NaCl-type barium sulphide | DFT-PBE (remark: without LO-TO splitting) | highest zone-center phonon frequency: 138 cm-1; vs lab value: highest zone-centre phonon 150 cm⁻¹ (infrared reflection TO mode)
Cu₇InO₄ [P2/m, monoclinic] | SevenNet-0+D3(BJ) (machine-learned potential) (remark: doubtful: it relaxed to a cell whose proportions differ from the given one's by over 8%) | bulk modulus: 123 GPa